Simulation summary

compound  space group  method  result  expt.
hollandite KRu4O8  -  r²SCAN  average volume per atom 11.8 Å³ per atom  volume 11.75 Å³/atom (diffraction)
BaY2Mo2O3N4  I4/mmm  r2SCAN+rVV10  E_f -1.96 eV atom⁻¹  -